Formula  Symmetry  Theory  Result  measured
hexagonal Pb6SiO8  #186  PBEsol  formation enthalpy -1.50 eV atom⁻¹  -
tetragonal Cd2ZnSe3 (cadmium zinc selenide)  #119  Stillinger-Weber (force field)  Voigt–Reuss–Hill shear modulus 29.92 GPa; E_VRH 76.47 GPa; C11 106.3 GPa; C12 29.70 GPa; C13 39.41 GPa; C33 87.49 GPa  -
columbite MgNb2O6  -  HSE06@PBE  calculated band gap 5.64 eV  optical gap = 4.2 eV (single crystal, 15 K, optical absorption edge)
Al2SeS  P-6m2  SevenNet-l3i5+D3(BJ) (machine-learned potential)  formation enthalpy -0.78 eV atom⁻¹  -